Calculated properties

Q: What does r2SCAN+rVV10 give for CrRuO5 (P21/c)?
A: The average volume per atom is 10.0 Å³ per atom.

Task: estimate the r2SCAN+rVV10 result for B2O2S (P21/m).
Answer: average volume per atom 14.3 Å³ per atom

Task: estimate the r2SCAN+rVV10 result for ScSbSe2 (R-3m).
Answer: average volume per atom 26.4 Å³ per atom

Q: What does DFT (r2SCAN) give for spinel AgInCr₄S₈?
A: The average volume per atom is 19.2 Å³ per atom.

Q: What does DFT (r2SCAN) give for F6 K1 P1 (No. 148)?
A: The average volume per atom is 12.9 Å³ per atom.
Measurements on F6 K1 P1 (Pa-3) find a volume of 14.32 Å³/atom (diffraction).

Q: What does r2SCAN+rVV10 give for Mo2 O7 Sn1 (No. 14)?
A: The average volume per atom is 11.6 Å³ per atom.

Task: estimate the r2SCAN+rVV10 result for Cr2 Se6 Zn1 Zr1 (No. 10).
Answer: average volume per atom 22.2 Å³ per atom

Q: What does DFT (r2SCAN) give for Fe1 Hf1 Si3 (No. 187)?
A: The average volume per atom is 14.6 Å³ per atom.